Calculated properties

optB88-vdW predicts that the (10-10) surface of Mn3FeTe4 [P-3m1] (3.5 Å film) has a work function of 4.55 eV.
MACE-MPA-0+D3(BJ) (machine-learned potential) predicts that trigonal Mg3Bi2 has a mean atomic volume of 27.5 Å³/atom.
SevenNet-0 (machine-learned potential) predicts that ScInSi2O7 [C2, #5] has an E_f of -2.74 eV per atom.
PBEsol predicts that the (001) surface of rock-salt NbC [Fm-3m] (9.0 Å film) has a work function of 3.69 eV. In experiments on NbC (Fm-3m), the work function is 4.02 eV (298 K).
GW (G₀W₀@PBE) predicts that ordered Ga0.75Al0.25P [Amm2, #38] has a calculated electronic band gap of 2.13 eV.
PBEsol gives Li2TiSiO5 [P4/nmm] a lattice parameter along the a axis of 6.434 angstrom, a unit-cell edge length c of 4.388 angstrom, a density ρ of 3.105 g cm⁻³, a mean distance to the closest neighbouring atom of 1.745 angstrom and a mean nearest-neighbor distance dNN(Ti) of 1.713 angstrom. Experiment gives it a = 6.438, c = 4.4 Å (X-ray powder diffraction).
r2SCAN predicts that a SbVO4(100) slab [I-4m2, #119] (film 3.9 angstroms in thickness) has a conduction band minimum below the vacuum level of 4.36 eV.
PBE gives a delafossite LaCuO2(11-20) slab (film 3.9 angstroms in thickness) an ionization energy of 4.15 eV.
PBE gives a TaNbAsP(010) slab [Imm2, #44] (film 5.1 angstroms in thickness) a calculated electronic band gap of 0.00 eV.
PBE predicts that substitutional antimony on the silicon site (site 2 of 2) in NbSiC2 [Cm, #8] (doped with 12.5% antimony, biaxially strained by +1.2% in the ordered crystal's own (11-20) plane) has a mean density of states in a window of roughly ±0.4 eV centred on EF of 0.318 states/eV per atom.
MACE-MPA-0+D3(BJ) (machine-learned potential) predicts that Al6In2Te2Se3S3 [P3m1] has a mean atomic volume of 26.4 Å³/atom.
PBEsol predicts that a nanosheet of AlGa7Te4Se4 (remark: doubtful) has an ionization energy of 5.06 eV.
PBEsol gives the (11-20) surface of CsLuS2 [R-3m] (4.0 Å film) an ionization energy of 5.08 eV.
MACE-MPA-0 (machine-learned potential) predicts that HfSnGe2O8 [C222, #21] has a Hill shear modulus of 61.09 GPa, a VRH Young's modulus of 161.9 GPa, a highest Γ-point phonon frequency of the simulation cell of 786.3 cm-1, an enthalpy of mixing ΔH_mix from the I-4m2 end members SnGeO4 and HfGeO4 of 7.858 meV atom⁻¹, a Poisson's ratio νH in the Hill approximation of 0.325 and a polycrystalline longitudinal sound velocity of 6.143 km/s.
WC gives B substituting for Si in alpha-cristobalite SiO2 [P41212] (1 in 8) (remark: doubtful: it includes the strain energy of another functional's geometry) a substitution energy of 3.27 eV.
PBEsol gives intermetallic Ni3AgZn4 [Cmmm, #65] a mean atomic volume of 12.4 Å³/atom.